Computed values

Within GGA-PBE, Cd2 Se2 Te3 Zn3 (space group R3m) is found to have a calculated density of 5.388 g/cc, an average nearest-neighbor distance ⟨d_NN⟩ of 2.658 Å, an a-axis length of 4.371 Å, a lattice parameter c of 53.75 Å and a Cd-site bond length averaged over the 4 nearest neighbours of 2.720 Å.
B4 N3 Sb1 (space group Amm2) was studied in r2SCAN+rVV10, where its calculated density equals 2.839 g/cc, its average nearest-neighbor distance ⟨d_NN⟩ equals 1.533 Å, its a-axis length equals 2.642 Å, its lattice parameter c equals 13.45 Å and its Sb-site bond length averaged over the 3 nearest neighbours equals 2.320 Å.
N1 O8 Ta1 Y2 (space group Cm) was studied in GGA-PBE, where its calculated density equals 5.424 g/cc, its average nearest-neighbor distance ⟨d_NN⟩ equals 1.830 Å, its a-axis length equals 14.98 Å, its length of lattice vector b equals 3.560 Å, its lattice parameter c equals 5.752 Å and its angle β between the conventional lattice vectors a and c equals 91.43 °.
Al1 Bi2 O6 Sc1 (space group P4/mmm) was studied in r²SCAN, where its calculated density equals 8.233 g/cc, its average nearest-neighbor distance ⟨d_NN⟩ equals 2.059 Å, its a-axis length equals 5.474 Å, its lattice parameter c equals 3.944 Å and its Sc-site bond length averaged over the 6 nearest neighbours equals 2.011 Å.
Within GGA-PBE, titanium(III) nitride (+0.75% biaxial strain parallel to (110)) is found to have a calculated density of 5.300 g/cc, an average nearest-neighbor distance ⟨d_NN⟩ of 2.128 Å, a shortest N–neighbor distance in the first coordination shell of 2.128 Å, a longest N–X distance (X = first-shell neighbor) of 2.141 Å and a lattice strain Δd/d_0 of the (110) planes of -0.435 %. When unstrained TiN (cubic, Fm-3m) is measured, the density is 5.39 g/cm³ (298 K, from lattice constants).
Au1 S2 Sb1 (space group C2/c) was studied in GGA-PBE, where its calculated density equals 5.254 g/cc, its average nearest-neighbor distance ⟨d_NN⟩ equals 2.382 Å, its a-axis length equals 16.50 Å, its length of lattice vector b equals 4.674 Å, its lattice parameter c equals 12.64 Å and its angle β between the conventional lattice vectors a and c equals 96.81 °.
Ge3 Hf1 O9 Ti2 (space group P4mm) was studied in GGA-PBE, where its calculated density equals 5.218 g/cc, its average nearest-neighbor distance ⟨d_NN⟩ equals 1.960 Å, its a-axis length equals 3.819 Å and its Ge-site bond length averaged over the 4 nearest neighbours equals 2.238 Å.
Within GGA-PBE, C15 ScAl2 (space group Fd-3m) is found to have a calculated density of 3.009 g/cc, an average nearest-neighbor distance ⟨d_NN⟩ of 2.837 Å, an a-axis length of 7.587 Å and a Sc-site bond length averaged over the 16 nearest neighbours of 3.180 Å. Experimentally, ScAl2 (Fd-3m) has a density of 3.017 g/cm³ (X-ray density) and a = 7.58 Å (powder XRD).
Within GGA-PBEsol, Al5InN6 (space group P2/m) is found to have a calculated density of 5.106 g/cc, an average nearest-neighbor distance ⟨d_NN⟩ of 2.038 Å, an a-axis length of 5.110 Å, a length of lattice vector b of 2.939 Å, a lattice parameter c of 7.228 Å and an angle β between the conventional lattice vectors a and c of 90.02 °.
Within GGA-PBE, Mo1 Nb1 S3 (space group P21/m) is found to have a calculated density of 5.463 g/cc, an average nearest-neighbor distance ⟨d_NN⟩ of 2.428 Å, an a-axis length of 6.246 Å, a length of lattice vector b of 3.273 Å, a lattice parameter c of 8.729 Å and an angle β between the conventional lattice vectors a and c of 103.8 °.
Within rVV10, Ge2 S5 Sc2 (space group P-3m1) is found to have a calculated density of 3.409 g/cc, an average nearest-neighbor distance ⟨d_NN⟩ of 2.629 Å, an a-axis length of 3.810 Å, a lattice parameter c of 15.32 Å and an avg. 1NN shell distance (S site) of 2.689 Å.
titanium(IV) carbide (space group P-6m2) was studied in GGA-PBE, where its calculated density equals 4.596 g/cc, its average nearest-neighbor distance ⟨d_NN⟩ equals 2.215 Å, its a-axis length equals 3.043 Å, its lattice parameter c equals 2.698 Å and its shortest interatomic distance involving Ti equals 2.215 Å. Measurements on TiC (face-centred cubic, Fm-3m) find a density of 4.93 g/cm³ (298 K).
Within GGA-PBE, Cs2LiInCl6 (space group Fm-3m) is found to have a calculated density of 3.453 g/cc, an average nearest-neighbor distance ⟨d_NN⟩ of 2.806 Å, an a-axis length of 10.49 Å and an In-site bond length averaged over the 6 nearest neighbours of 2.566 Å.
Cr1 Mo1 N3 Nb1 (space group Imm2) was studied in GGA-PBEsol, where its calculated density equals 8.092 g/cc, its average nearest-neighbor distance ⟨d_NN⟩ equals 2.069 Å, its a-axis length equals 2.998 Å, its length of lattice vector b equals 4.227 Å, its lattice parameter c equals 9.162 Å and its Mo-site bond length averaged over the 6 nearest neighbours equals 2.172 Å.
Na (space group P63/mmc) was studied in GGA-PBEsol, where its calculated density equals 1.050 g/cc, its average nearest-neighbor distance ⟨d_NN⟩ equals 3.683 Å, its a-axis length equals 3.683 Å, its lattice parameter c equals 6.189 Å and its Na-site bond length averaged over the 12 nearest neighbours equals 3.719 Å. As measured, Na (P63/mmc) has a density of 1.0095 g/cm³ (hcp, 5 K) and a = 3.767, c = 6.154 Å (α, hP2, below 36 K).
Within GGA-PBEsol, Cr1 N2 Zr1 (space group P-3m1) (remark: not the ground state) is found to have a calculated density of 6.833 g/cc, an average nearest-neighbor distance ⟨d_NN⟩ of 2.143 Å, an a-axis length of 3.010 Å, a lattice parameter c of 5.305 Å and a Cr-site bond length averaged over the 6 nearest neighbours of 2.097 Å.